In experiments on bulk PbSe0.5Te0.5 (alloy, Fm-3m), the band gap is 0.3 eV (300 K, optical gap). We ran DFT (LDA) on the (11-20) facet of Pb2SeTe (space group No. 166) (film 8.8 angstroms in thickness) and found that its computed electronic band gap is 0.80 eV.
When HfZrSiN4 (space group No. 24) is calculated with DFT-PBE, the computed electronic band gap is 1.46 eV.
When MnZnS2 (manganese zinc sulfide) (space group No. 156) is calculated with DFT (r2SCAN) (remark: not the ground state), the computed electronic band gap is 1.36 eV.
We ran DFT (r2SCAN) on MgCd3SnSiO8 (space group No. 160) and found that its computed electronic band gap is 1.58 eV.
When the (100) facet of Al5P3As2 (space group No. 44) (film 5.9 angstroms in thickness) is calculated with DFT-PBE, the computed electronic band gap is 0.30 eV.
When Ti2GeSi3 (space group No. 5) is calculated with DFT (LDA), the computed electronic band gap is 0.00 eV.
When Cd2SeTe (space group No. 156) is calculated with GLLB-SC, the computed electronic band gap is 0.73 eV.
When a 2D sheet of HfSSe (space group No. 156) (4-layer-thick film) is calculated with DFT (LDA), the computed electronic band gap is 0.43 eV.
In experiments on MgTa2O6 (P42/mnm), the optical gap is 4.28 eV (at an unstated temperature, from the absorption edge in transmission, on a single crystal). We ran HSE06@PBE on the (001) facet of trirutile-type magnesium tantalate (film 18.4 angstroms in thickness) and found that its computed electronic band gap is 4.70 eV.
When Nb2S3Te (space group No. 31) is calculated with DFT-PBEsol, the computed electronic band gap is 0.00 eV.
Experimentally, bulk SiRu (P213) has a band gap of 0.31 eV (activated resistivity). When the (110) surface of CsCl-type SiRu (space group Pm-3m) (6.2 Å film) is calculated with revPBE, the computed electronic band gap is 0.00 eV.
Measurements on bulk AgCl (face-centred cubic, Fm-3m) find a band gap of 3.3 eV. When the (110) facet of rocksalt silver chloride (space group No. 225) (film 9.6 angstroms in thickness) is calculated with rSCAN, the computed electronic band gap is 1.36 eV.
When α-cristobalite-like carbon dioxide is calculated with DFT (r2SCAN), the computed electronic band gap is 7.53 eV.
When a 2D sheet of CdSiS3 (space group No. 156) (1L nanosheet) is calculated with DFT-PBEsol, the computed electronic band gap is 0.00 eV.
We ran HSE06@PBE on the (100) facet of LaSH (space group No. 129) (film 4.1 angstroms in thickness) and found that its computed electronic band gap is 3.67 eV.
We ran DFT-PBEsol on SiGe5 (space group No. 119) and found that its computed electronic band gap is 0.33 eV.
We ran hybrid DFT (HSE06) on CdH2 (cadmium hydride) (space group No. 225) and found that its computed electronic band gap is 0.00 eV.
When GaAs (F-43m) is measured, the band gap is 1.42 eV (300 K, bulk). When zinc-blende GaAs (space group F-43m) is calculated with PBEsol+D3, the computed electronic band gap is 0.56 eV.
When Sn2SeS3 (space group No. 164) is calculated with r2SCAN+D3(BJ), the computed electronic band gap is 1.52 eV.
When BaCaF4 (barium calcium fluoride) (space group No. 166) is calculated with PBE+D3(BJ), the computed electronic band gap is 6.32 eV.
When Na3Bi (P63/mmc) is measured, the band gap is 0.3 eV (film, 2 layers, 5 K, scanning tunnelling spectroscopy). When the (0001) facet of hexagonal sodium bismuthide (space group No. 194) (film 19.3 angstroms in thickness) is calculated with WC (remark: doubtful: so small a gap may close between the k-points), the computed electronic band gap is 0.05 eV.
We ran HSEsol on a sheet of Sn2Pt2Se3S5 and found that its computed electronic band gap is 1.63 eV.
We ran DFT (LDA) on W4BO (space group I-4m2) and found that its computed electronic band gap is 0.00 eV.
When In2AlP2As (space group No. 156) is calculated with r2SCAN+D3(BJ), the computed electronic band gap is 1.29 eV.
We ran RPBE on a 2D sheet of NbSSe and found that its computed electronic band gap is 0.00 eV.
We ran BLYP on the (11-20) surface of InGa2AsSb2 (space group P3m1) (4.4 Å film) and found that its computed electronic band gap is 1.21 eV.
When Pb2SnS2Se (space group No. 156) is calculated with DFT (LDA) (remark: doubtful: the gap is so narrow that the bands may be crossed or inverted), the computed electronic band gap is 0.02 eV.
We ran PW91 on RuCo3Si8 (ruthenium cobalt silicide) (space group No. 65) and found that its computed electronic band gap is 0.00 eV.
We ran hybrid DFT (HSE06) on platinum tetrafluoride (space group No. 43) and found that its computed electronic band gap is 3.25 eV.
We ran HSE06@PBE on ZrSiC2 (space group No. 186) and found that its computed electronic band gap is 1.60 eV.
When InGaS2 (indium gallium sulfide) (space group No. 31) is calculated with HSE06@PBE, the computed electronic band gap is 2.11 eV.
We ran RPBE on TiSiO4 (space group C2) and found that its computed electronic band gap is 3.73 eV.